First-principles data

At the PBEsol level, the (010) surface plane of CoV₂Se₄ (C2/m, no. 12) (5.0 Å thick film) shows an electronic density of states near the Fermi level (within about 0.2 eV) of 0.578 states/eV per atom, a spin polarization ratio near the Fermi energy of -19.06 % and a maximum site-projected spin moment of 0.910 Bohr magnetons.
At the PBE+D3(BJ) level, a neutral Se antisite on the Mo site (SeMo) (site 1 of 3) in WMo₃S₃Se₅ (P3m1, no. 156) (36-atom host supercell) (remark: doubtful) shows a total spin magnetic moment of the cell of 0.240 Bohr magnetons and a maximum site-projected spin moment of 0.086 Bohr magnetons.
At the PBEsol level, WZ aluminum arsenide shows a mean atomic volume of 23 Å³ per atom. In experiments on AlAs (F-43m), the volume is 22.67 Å³/atom (diffraction).
According to rev-vdW-DF2, a neutral vacant O site (VO) in AgNO₂ (silver nitrite) (Imm2, no. 44) (pure-element reservoirs, 32-atom supercell) has a formation energy E_f of 2.5 eV.